First-principles data

With PBE+D3(BJ), we obtain for molybdenum ditelluride (P21/m) an atomic volume of 24.0 Å³/atom. Experimentally, MoTe2 (P63/mmc) has a volume of 24.96 Å³/atom (diffraction). Calculations on LiAgSe (P21) with PBEsol yield an atomic volume of 18.2 Å³/atom.